Simulation summary

Q: What does r2SCAN+U+rVV10 give for Br4MoNbO2 (No. 15)?
A: The net moment is 0.0 μB per atom.

Task: estimate the r2SCAN result for CoMnNiSi (No. 216).
Answer: volume 11 Å³ per atom

Task: estimate the r2SCAN+rVV10 result for CsH (Pm-3m).
Answer: density 4.17 g/cm³, energy above competing phases -80 meV/atom and cohesive energy 1.86 eV/atom
Experiment gives CsH (Fm-3m) a cohesive energy of 82 kcal/mol (atomization energy per formula unit). Experiment gives CsH (cubic, Fm-3m) a density of 3.42 g/cm³ (298 K).

Task: estimate the r2SCAN+rVV10 result for the (11-1) face of Cs12Pb5S4Sn3Ti (No. 1) (remark: perhaps lowered by a distortion).
Answer: surface energy 0.2 J/m²

Task: estimate the r2SCAN+rVV10 result for BeMgS3Zn (No. 4).
Answer: net moment 0.0 μB per atom

Q: What does r2SCAN+rVV10 give for C4I5K2Pt2Rb7 (No. 11)?
A: The density is 3.93 g/cm³, the energy above competing phases is 18 meV/atom and the cohesive energy is 3.80 eV/atom.

Q: What does r2SCAN+rVV10 give for CrIr2O7 (C2/c)?
A: The energy of formation is -1.2 eV per atom.

Task: estimate the r2SCAN+U result for Fe4O7 (No. 15).
Answer: shear modulus 70 GPa and Young's modulus 178 GPa

Q: What does r2SCAN+U+rVV10 give for CdMn2WO6 (P-1)?
A: The energy of formation is -2.0 eV per atom.

Q: What does r2SCAN+rVV10 give for AuCuFe2P2 (No. 11)?
A: The net moment is 0.0 μB per atom.

Q: What does r2SCAN+rVV10 give for monazite-type lead chromate?
A: The bulk modulus is 44 GPa.
In experiments on it, the bulk modulus is 57 GPa (powder, 295 K, X-ray diffraction in a diamond cell).

Task: estimate the linear response in PBEsol result for AlMn3Ti2 (No. 194).
Answer: electron-phonon coupling λ 0.38

Task: estimate the PBEsol+DMFT at 600 K with a fixed double counting result for B2FeNb (No. 62) (double counting: fixed, bands: pbesol, kelvin: 600).
Answer: magnetic ions' share of the states at the poorer edge of the gap by DMFT, taken as 0 if there is no gap or a wide band sets it 0.00 %

Q: What does r2SCAN+U give for Ni2O6SiTi (No. 182)?
A: The net moment is 0.0 μB per atom.

Q: What does r2SCAN give for BC2KO6 (No. 5)?
A: The density is 2.34 g/cm³, the energy above competing phases is 17 meV/atom and the cohesive energy is 5.77 eV/atom.

Task: estimate the r2SCAN result for IrNiSn (No. 194).
Answer: net moment 0.0 μB per atom

Q: What does r2SCAN+rVV10 give for Ga3S4 (P21/c)?
A: The net moment is 0.0 μB per atom.

Q: What does r2SCAN give for CrCoAl2 (P4/mmm)?
A: The bulk modulus is 127 GPa.

Task: estimate the r2SCAN result for L21 AlMnTi2.
Answer: shear modulus 72 GPa and Young's modulus 182 GPa

Q: What does r2SCAN give for Ba3RhAs3 (C2/m)?
A: The energy of formation is -1.2 eV per atom.

Task: estimate the PBEsol+DMFT at 600 K with a fixed double counting, paramagnetic result for CoNi (P-3m1) (double counting: fixed, bands: pbesol, kelvin: 600).
Answer: paramagnet's gap by DMFT 0.0 eV, mass enhancement by DMFT 2.04, electronic heat capacity coefficient γ by DMFT, per formula unit 23.5 mJ/(mol K²), paramagnet's largest lasting local moment along one axis by DMFT 0.78 μB and largest instantaneous local moment along one axis by DMFT 1.63 μB

Q: What does HSE06+D3 give for RuPoBr6 (P-1)?
A: The calculated band gap is 1.2 eV.

Task: estimate the r2SCAN+U result for IrNi2O5 (No. 52).
Answer: volume 10 Å³ per atom

Q: What does r2SCAN give for Ca5P8 (No. 12)?
A: The density is 2.54 g/cm³, the energy above competing phases is -43 meV/atom and the cohesive energy is 3.97 eV/atom.